SbNbS<sub>4</sub> [P-6m2] / LDA / cell volume per atom: 19.4 Å³/atom
Zn<sub>7</sub>S<sub>4</sub>Se<sub>3</sub> [R3m], biaxially strained by +1.2% in the (0001) plane / PBEsol / cell volume per atom: 20.9 Å³/atom
Cd3SeTe2 [P3m1], at 4.5 GPa / PBE+D3 / cell volume per atom: 30.4 Å³/atom
cubic SrTiO3 [Pm-3m], +0.5% biaxial strain in the (001) plane / PBE / cell volume per atom: 12.3 Å³/atom; vs measured: unstrained SrTiO3 (Pm-3m): volume 11.85 Å³/atom (diffraction)
Ba<sub>2</sub>SrZr<sub>3</sub>O<sub>9</sub> [P-3m1] / PBE / cell volume per atom: 15.0 Å³/atom
HfSnSi<sub>2</sub>O<sub>8</sub> [I-4m2], biaxially strained by -1% in the (001) plane / MACE-MPA-0 (machine-learned potential) / cell volume per atom: 10.8 Å³/atom
TaMoN<sub>2</sub> [P-6m2], pressure: 2 GPa / CHGNet 0.3.0 (machine-learned potential) / cell volume per atom: 10.5 Å³/atom
Ag<sub>3</sub>Cu<sub>3</sub>Sn<sub>2</sub> [Pmm2], biaxially strained by -0.5% in the (100) plane / PET-MAD-S 1.6 (machine-learned potential) / cell volume per atom: 16.5 Å³/atom
Mg<sub>2</sub>ZnO<sub>3</sub> [P3m1], biaxially strained by +1.6% in the (0001) plane / PET-OMat-S (machine-learned potential) / cell volume per atom: 12.4 Å³/atom
In<sub>3</sub>GaO<sub>6</sub> [R3], biaxially strained by +0.8% in the (10-10) plane / PBEsol / cell volume per atom: 12.1 Å³/atom
WZ aluminium arsenide, biaxially strained by +2.4% in the (10-10) plane / PBEsol / cell volume per atom: 23.7 Å³/atom; vs measured: unstrained AlAs (F-43m): volume 22.67 Å³/atom (diffraction)
MnCoPdNi [Pmm2] / PBEsol / cell volume per atom: 12.2 Å³/atom